Calculated properties

| crystal | symmetry | system | experimental value | method | result |
|---|---|---|---|---|---|
| trigonal GaAl₂NP₂ | P3m1 | - | - | r²SCAN | E_form -0.59 eV per atom |
| hexagonal Li3P | P63/mmc | +1.5% biaxial strain in the (11-20) plane | - | GGA-PBE | electron band mass 0.31 mₑ |
| A15 Zr₃Au | - | - | volume = 20.64 Å³/atom (diffraction) | GGA-PBEsol | V/N 20.2 Å³/atom |
| tetragonal TaVW₂ | P4/mmm | - | - | GGA-PBEsol | room-temperature resistivity 6.4 uOhm cm |